Compound, Symmetry, Case, Method, Result, experiment
Mn3PtH, P-4m2, -, r2SCAN meta-GGA, "RMS Fermi velocity vF,rms 3.38 10⁵ m/s", -
trigonal K2Pb2Ge2O7, #147, -, "r2SCAN, averaged at 300 K", average hole effective mass 3.365 mₑ, -
orthorhombic palladium phosphide sulfide, #60, -, r2SCAN+rVV10, crystallographic density Dx 5.18 g/cm3; decomposition energy ΔEd (compound minus competing phases) -60 meV per atom; E_coh 4.20 eV/atom, "density = 5.23 g/cm³ (single crystal, from lattice constants, X-ray diffraction)"
hexagonal Li2Si(CN2)3, #193, -, r2SCAN meta-GGA, magnetic moment 0.00 μB per atom, -
AgPb2InS4, C2/m, -, DD-r2SCANH with spin-orbit coupling, calculated electronic band gap 1.24 eV, -
monoclinic vanadium diphosphide, #12, -, r2SCAN+rVV10, "signed spin polarisation of the current (majority +, minority −) 0.0 %; RMS Fermi velocity vF,rms 2.66 10⁵ m/s; minimum directional plasma frequency 0.93 eV; ρλ figure of merit 104.7 10⁻¹⁶ Ω m²; ρλ along the best axis 75.4 10⁻¹⁶ Ω m²; resistivity × electron MFP, worst axis 131.4 10⁻¹⁶ Ω m²", -
NaYAs4O12, P-31m, temperature: 300, "Boltzmann equation in PET-MAD, on a structure that the potential relaxed and DFT didn't", "wave-like tunneling fraction of κL at room temperature from the Boltzmann transport equation with a machine learning potential 5 %; relative weight of the four-phonon channel in the scattering of phonons that carry heat, from MLIP-based Boltzmann transport at room temperature 4 %; phonon mean free path at 50% cumulative lattice thermal conductivity at room temperature (BTE, machine-learning potential) 21.5 nm", -
Li4TiGeO6, C2/m, -, r2SCAN meta-GGA, magnetic moment 0.00 μB per atom, -
wurtzite magnesium telluride, -, -, r2SCAN meta-GGA, ε∞ 4.95, -
rhombohedral arsenic(III) selenide, #166, -, rev-vdW-DF2, cell volume per atom 23.2 Å^3/atom, As2Se3 (P21/c): volume = 25.62 Å³/atom (diffraction)
tetragonal beryllium metaphosphate, #121, -, r2SCAN+rVV10, calculated Eg^dir 6.93 eV, -
AuTi5N4, R-3m, -, r2SCAN meta-GGA, crystallographic density Dx 7.41 g/cm3; decomposition energy ΔEd (compound minus competing phases) 30 meV per atom; E_coh 6.25 eV/atom; density of states at the Fermi energy 0.62 per eV per atom, -
SnBr2, P-3m1, -, r2SCAN+rVV10, magnetic moment 0.00 μB per atom, -
wurtzite cadmium(II) oxide, -, -, HSE06 hybrid DFT, calculated electronic band gap 1.10 eV, CdO (Fm-3m): optical gap = 2.5 eV (direct)
monoclinic KLiTiO3, #15, -, HSE06 hybrid DFT, enthalpy of formation -2.63 eV/atom, -
tetragonal LaTcSi3, #107, -, "PBEsol, at 300 K with vibrations", vibrationally corrected PBEsol equilibrium volume at room temperature 18.35 Å^3/atom, -
Rb2MgGeBr6, P-3m1, -, HSE06 hybrid DFT, calculated Eg^dir 4.13 eV, -
LiMgPdAl, F-43m, pair: Al Mg, a learned potential, lowest two-atom swap energy from a machine-learned potential 0.11 eV; relative energy of the lowest alternative ordering in a small cell (MLIP) 6 meV per atom, -
hexagonal CsPd2Br6Cl3, #187, -, r2SCAN+rVV10, cell volume per atom 36.2 Å^3/atom, -
shandite-type Rh3In2S2, -, -, r2SCAN meta-GGA, cell volume per atom 17.8 Å^3/atom, -
monoclinic SbAs3S6, #7, -, "at 0 K, r2SCAN+rVV10", largest clamped electro-optic coefficient 8.26 pm/V; maximum clamped electro-optic figure of merit n³r 142.3 pm/V; best-direction ratio of clamped n³r to the dielectric constant along the field 13.94 pm/V, -
orthorhombic BaPdH4, #71, -, r2SCAN+rVV10, cell volume per atom 14.0 Å^3/atom, -
orthorhombic RhPtSn, #62, element: Sn, "PBEsol, harmonic", DFT-PBEsol per-axis ⟨u²⟩^(1/2) of Sn at T = 298 K 0.081 Å, -
trigonal SrPb2I6, #162, -, an optimally tuned hybrid (PBE-based), tuned short-range Fock exchange fraction α 38.8 %; second central moment of the Wannier function used in the tuning procedure 3.51 Å², -
rhombohedral CaSiH6, #166, -, HSE06 hybrid DFT, calculated electronic band gap 2.63 eV, -
trigonal SbTe2, #164, -, vdW-DF3-opt2, cell volume per atom 31.7 Å^3/atom, -
cubic MgPt, #198, -, r2SCAN meta-GGA, imaginary part of the interband dielectric function averaged over 800–2500 nm 45.8; average 700–1350 nm optical absorption per particle volume for a small spherical nanoparticle in water 4.0 μm² per μm³; average 400–700 nm optical absorption per particle volume for a small spherical nanoparticle in water 21.4 μm² per μm³, -
hexagonal Ni3ZnGaSn, #187, -, r2SCAN meta-GGA, calculated electronic band gap 0.00 eV, -
HI, P-421c, -, r2SCAN+rVV10, enthalpy of formation 0.01 eV/atom, -
cubic LiMgCdIn, #216, "wavelength: 250, thickness: 10", DFT (PBEsol), minimum plasma frequency over polarization directions 7.68 eV; ratio of the second-largest to the largest principal plasma energy 1; power reflection coefficient at 250 nm 80 %; plasmonic quality factor −ε1/ε2 at 250 nm 3.19; L* value 94; a* (CIE 1976 L*a*b*) -2, -
monoclinic Ba2VN3, #9, -, r2SCAN+rVV10, magnetic moment 0.00 μB per atom, -
Li2B4O7, I41cd, gap: G0W0, the Bethe-Salpeter equation (on r2SCAN's bands), "Bethe-Salpeter binding energy Eb of the first singlet exciton 1.274 eV; energy offset ΔE of the lowest optically bright exciton from the lowest singlet state 79 meV; splitting between the lowest singlet and the first non-dark singlet 0.000 meV; first bright exciton's total oscillator strength 0.84 per nm³; oscillator strength f of the lowest-energy bright exciton, maximized over light polarization 1.3 per nm³; energy of the lowest singlet exciton relative to the lowest triplet 501.6 meV", -